Simulation summary

Q: What does r²SCAN give for Y5NiSe4 [I4/m]?
A: The cell volume per atom is 23.9 A^3/atom.

Q: What does r²SCAN give for Sc₂LuNdO₆ [Ibca]?
A: The cell volume per atom is 13.7 A^3/atom.

Task: estimate the r2SCAN+rVV10 result for ordered In₀.₂Ga₀.₈S [Pnnm].
Answer: cell volume per atom 22.4 A^3/atom

Q: What does r2SCAN+U give for CoRh2O4 [Imma]?
A: The cell volume per atom is 11.1 A^3/atom.

Q: What does r²SCAN give for ZrScN₂ [P4/nmm]?
A: The cell volume per atom is 11.7 A^3/atom.

Task: estimate the r²SCAN result for Ti2W7Sn [P4/mmm].
Answer: cell volume per atom 16.3 A^3/atom

Q: What does HSE06 give for TaLuCaN₃ [C2/m]?
A: The cell volume per atom is 12.4 A^3/atom.

Task: estimate the r²SCAN result for ScAgO₂ [R-3m].
Answer: cell volume per atom 12.5 A^3/atom

Task: estimate the r²SCAN result for ReK₃N₃ [P6₃/m].
Answer: cell volume per atom 23.4 A^3/atom

Task: estimate the r²SCAN result for SnIF [P2₁].
Answer: cell volume per atom 29.2 A^3/atom

Task: estimate the r²SCAN result for LaSiI [P-3m1].
Answer: cell volume per atom 31.7 A^3/atom

Task: estimate the r²SCAN result for GaCaN [P4/nmm].
Answer: cell volume per atom 15.9 A^3/atom
As measured, it has a volume of 16.05 Å³/atom (diffraction).